Computed values

Task: estimate the GGA-PBE result for orthorhombic TiNbMo (No. 42).
Answer: mean atomic volume 17 Å³ per atom

Task: estimate the a learned potential, on a structure that the potential relaxed and DFT didn't result for cubic MgNb₂N₄ (No. 227).
Answer: V_MLIP (MLIP-relaxed geometry, not DFT-relaxed) 12.02 Å³ per atom, MLIP formation energy (MLIP-relaxed structure, no DFT relaxation) -0.944 eV/atom and machine-learned force field energy above the hull of competing phases (MLFF-optimised geometry, not optimised by DFT) 102 meV atom⁻¹

Q: What does r²SCAN linear response give for rhombohedral NdCrOS (No. 166) (transition: Néel)?
A: The mean-field T_N from linear-response exchange constants is 1180 K and the θ_CW (linear response) is -2424 K.

Q: What does r2SCAN meta-GGA give for monoclinic Tl₄MoO₅ (No. 9)?
A: The theoretical density is 7.03 g/cc, the formation energy with respect to competing phases is 25 meV atom⁻¹ and the cohesive energy (E_coh) is 4.16 eV/atom.

Q: What does r²SCAN+rVV10 give for triclinic Ag₂PtBr₅ (No. 2)?
A: The net spin moment is 0.0 μ_B/atom.

Q: What does GGA-PBE give for tetragonal Rb₂PdCl₄ (No. 123)?
A: The E_form is -1.4 eV/atom.

Q: What does r2SCAN meta-GGA give for Cs2Al4O7 (C2)?
A: The mean atomic volume is 16 Å³ per atom.

Q: What does HSE06 hybrid DFT give for trigonal NaSrBiF₆ (No. 143)?
A: The mean atomic volume is 14 Å³ per atom.

Q: What does r2SCAN meta-GGA give for HfMnRh2 (Fm-3m)?
A: The theoretical density is 11.66 g/cc, the cohesive energy (E_coh) is 5.95 eV/atom and the N(E_F) is 0.26 per eV per atom.

Q: What does GGA-PBE give for hexagonal ScSb (No. 194) (spin polarization neglected)?
A: The mean atomic volume is 26 Å³ per atom.
Experiment gives ScSb (Fm-3m) a volume of 25.05 Å³/atom (diffraction).

Q: What does GGA-PBE give for orthorhombic Tb₃NbO₇ (No. 38)?
A: The E_form is -3.3 eV/atom.

Task: estimate the r²SCANh result for hexagonal LiBeB₃N₄ (No. 187).
Answer: theoretical E_g (direct) 4.91 eV, theoretical density 2.03 g/cc and formation energy with respect to competing phases 44 meV atom⁻¹

Q: What does r2SCAN meta-GGA give for orthorhombic AgTaS₃ (No. 62)?
A: The E_form is -0.8 eV/atom.

Task: estimate the r2SCAN meta-GGA result for tetragonal LiPdBe (No. 129).
Answer: theoretical VBM–CBM gap 0.0 eV

Q: What does HSE06 hybrid DFT give for orthorhombic Ba₂AsCl (No. 62)?
A: The theoretical E_g (direct) is 1.68 eV.

Task: estimate the GGA-PBE result for orthorhombic Na₂MnCl₄ (No. 55).
Answer: mean atomic volume 23 Å³ per atom
Measurements on it find a volume of 22.66 Å³/atom (diffraction).